First-principles data

Q: What does PBEsol give for tetragonal PtNi (space group P4/mmm, no. 123) (in the unit cell of RuPt)?
A: The net magnetic moment μ is 0.57 μ_B/atom.
Experimentally, unstrained Ni0.5Pt0.5 (alloy, Fm-3m) has a saturation moment per atom of 0.22 μB (average moment per atom).